DFT results

compound	symmetry	theory	mean atomic volume [Å³ per atom]	measured
chalcopyrite-type CuPN2	-	HSE06	9.6	-
Sn2Al2O7	C2/c, monoclinic	r²SCAN+rVV10	12.8	-
MoO(PO4)	P4/n	r²SCAN+U+rVV10	11.4	MoO(PO4) (Cc): volume = 12.23 Å³/atom (300 K, diffraction)
AgGe2Te3	P-1, triclinic	r²SCAN+rVV10	29.6	-
starovaite (V3Cu5KO13)	-	r²SCAN+U	12.0	volume = 12.09 Å³/atom (diffraction)
FeTiSbO6	P42nm	r²SCAN+U	10.9	-
copper divanadate (Cu2V2O7)	Fdd2, orthorhombic	r2SCAN	12.8	volume = 12.71 Å³/atom (diffraction)
CuMg2Gd	Cmcm, orthorhombic	r2SCAN	21.8	-
digallium tetrabromide (GaBr2)	Pnna, orthorhombic	HSE06	36.9	-
ZrSc5C4	C2/m, monoclinic	r2SCAN	15.7	-
VCr2O6	P4_2/mnm, tetragonal	r2SCAN	9.6	-
TaHfC2	R-3m, rhombohedral	r2SCAN	11.7	-
Cu2GaAlSe2S2	C2	r2SCAN	20.0	-
FeScC2	P4/nmm, tetragonal	r2SCAN	10.4	-
Ca2NiPd2	Immm	r2SCAN	20.1	-
SnAg2Ba2	C2/c, monoclinic	r2SCAN	30.9	-